Computed values

r2SCAN+rVV10 predicts that Ga2BiTe in I41/amd has a bulk modulus K of 56 GPa.

DFT (r2SCAN) predicts that Ba4Nb4O11 in P4/mmm has a G of 88 GPa and a modulus of elasticity of 224 GPa.

DFT (r2SCAN) predicts that Ca2RuO4 in P21/c has a largest site-resolved magnetic moment of 1.12 μ_B, a saturation magnetization of 0.27 T, an abs((N_↑ − N_↓)/(N_↑ + N_↓)) at EF of 100 % and an energetic preference for ferromagnetism over the lowest-lying alternative ordering of 6 meV per magnetic atom. Experiment gives Ca2RuO4 (Pbca) an ordered moment of 1.3 μB (for Ru, by neutron diffraction, on a powder).

r2SCAN, at 300 K with vibrations predicts that MoPt2-type WPt2 has a vibrationally corrected r²SCAN volume at 300 K of 15.28 Å^3/atom.